* CdBeGe2As4 in I-42m, #121: PET-OMat-S (machine-learned potential) single-crystal elastic constant C44 44.21 GPa, Poisson's ratio (Voigt–Reuss–Hill average) 0.245, polycrystalline longitudinal sound velocity 4.602 km s⁻¹, vt (polycrystal) 2.675 km s⁻¹, θD^el 310.1 K
* CuAuCa2 in P4/mmm, #123: GGA-PBEsol single-crystal elastic constant C13 39.73 GPa, single-crystal elastic constant C33 74.33 GPa, single-crystal elastic constant C44 27.39 GPa, directionally averaged bare plasma frequency 6.352 eV, basal-plane Drude plasma energy ħω_p 6.422 eV, unscreened plasma frequency along c 6.209 eV
* CuNa4RbO2Se in P4/mmm, #123: MACE-MPA-0 (machine-learned potential) (remark: without LO-TO splitting) ω_max(Γ) 631 1/cm
* Pt3Ti3GeSi2 in Imm2, #44: GLLB-SC orientationally averaged effective hole mass (harmonic average) 0.693 m_0
* LuHBrI in P63mc: r2SCAN+D3(BJ) orientationally averaged effective hole mass (harmonic average) 0.873 m_0
* Ir3Mg in Cmmm: PET-MAD-S 1.6 (machine-learned potential) formation enthalpy -0.2 eV/atom
* tetragonal PbTiO3 in P4mm, +0.75% uniaxial strain along [110]: HSE calculated smallest direct gap 3.713 eV
* calcite CaCO3 in R-3c, #167, at 4 gigapascals: LDA volume per atom 11 Å³/atom; vs measured: CaCO3 (R-3c) at ambient pressure: volume 12.27 Å³/atom (diffraction)